Computed values

formula  functional  ΔE_f [eV atom⁻¹]  observed
β-Si3N4  r²SCAN  -1.3  formation enthalpy -828 kJ/mol (powder, 298.15 K, fluorine combustion calorimetry)